orthorhombic Pa2MnSi5 (space group Amm2, #38) was studied in r2SCAN, where its formation energy equals -0.42 eV/atom.

Within r2SCAN, cubic Fe2AlTe4 (space group Fd-3m, #227) is found to have a net spin moment of 1.00 Bohr magnetons per atom.

Within r2SCAN, K3Ba(C2)(CN)3 (space group Amm2) is found to have a volume of 22.9 A^3/atom.

Within r2SCAN+U, tetragonal LiCoVF6 (space group P42nm, #102) is found to have a largest altermagnetic splitting between spin-up and spin-down bands of 0.05 eV, an average AM spin splitting of 0.009 eV and an E(lowest non-altermagnetic order) − E(lowest altermagnetic order) of 1.0 meV per magnetic atom.

Within r2SCAN+rVV10, hexagonal MnBeGe (space group P63/mmc, #194) is found to have a calculated electronic band gap of 0.00 eV.

cubic V2RuOs (space group Fm-3m, #225) was studied in r2SCAN, where its calculated density equals 12.05 g/cm³, its cohesive energy (E_coh) equals 6.27 eV/atom and its DOS at the Fermi level equals 0.90 per eV per atom.

Within r2SCAN, cubic Zr6Al2O (space group Fm-3m, #225) is found to have a net spin moment of 0.00 Bohr magnetons per atom.

Experimentally, Ba2Ni9B6 (R-3c) has a volume of 12.41 Å³/atom (diffraction). Within PBE, rhombohedral Ba2Ni9B6 (space group R-3m, #166) is found to have a volume of 12.5 A^3/atom.

Within PBE, tetragonal TiMnFe2Sb2 (space group P-4m2, #115) is found to have a maximum on-site magnetic moment of 2.59 μ_B, a saturation magnetic polarisation J_s of 0.12 T, a magnitude of the spin polarisation of the Fermi-level density of states of 98 % and an E(lowest non-FM order) − E(FM) of 1 meV per magnetic atom.

Experimentally, La2Te3 (I-43d) has a formation enthalpy of -724 kJ/mol (298 K). rhombohedral lanthanum(III) telluride (La2Te3) (space group R-3c, #167) was studied in r2SCAN+rVV10, where its formation energy equals -1.81 eV/atom.

Within r2SCAN, tetragonal CuCdF4 (space group I4/mcm, #140) is found to have a formation energy of -2.17 eV/atom.

Within r2SCAN+rVV10, tetragonal LaBi2O4I (space group P4mm, #99) is found to have a calculated density of 7.88 g/cm³, an energy relative to the most stable decomposition products of 134 meV atom⁻¹ and a cohesive energy (E_coh) of 4.75 eV/atom.

Within r2SCAN, orthorhombic MnAl5(PO4)6 (space group F222, #22) is found to have a net spin moment of 0.00 Bohr magnetons per atom.

Within r2SCAN+U, trigonal NiTcO3 (space group P-31c, #163) is found to have a volume of 10.3 A^3/atom.

rhombohedral thallium(I) oxide (Tl2O) (space group R-3m, #166) was studied in PBEsol, where its calculated minimum direct band gap equals 0.22 eV.

Within r2SCAN+U, monoclinic Mo3O5 (space group C2/c, #15) is found to have a formation energy of -1.91 eV/atom.

orthorhombic potassium niobate (KNbO3) (space group Ima2, #46) was studied in HSE06, where its calculated minimum direct band gap equals 5.02 eV.

Within r2SCAN, tetragonal Fe17Al12Si11 (space group P4/mmm, #123) is found to have a calculated density of 5.90 g/cm³, an energy relative to the most stable decomposition products of 56 meV atom⁻¹, a cohesive energy (E_coh) of 4.57 eV/atom and a DOS at the Fermi level of 0.12 per eV per atom.

Within r2SCAN+rVV10, monoclinic Tl2CuPdCl6 (space group P21/m, #11) is found to have a calculated minimum direct band gap of 0.63 eV.

Within r2SCAN linear response, Monte Carlo, Co2SnSe3S (space group Cm) (transition: Néel) is found to have a Néel temperature from linear-response theory of 326 K.

Within r2SCAN+U, rhombohedral CuFe3O6 (space group R3, #146) is found to have a formation energy of -1.43 eV/atom.

orthorhombic Sr4CaPtCd2 (space group Fmmm, #69) was studied in r2SCAN, where its calculated electronic band gap equals 0.00 eV.

Within r2SCAN+rVV10, cubic Li2MgC (space group Fm-3m, #225) is found to have a volume of 9.9 A^3/atom.

trigonal YBiTeS2 (space group P3m1, #156) was studied in r2SCAN+rVV10, where its formation energy equals -1.32 eV/atom.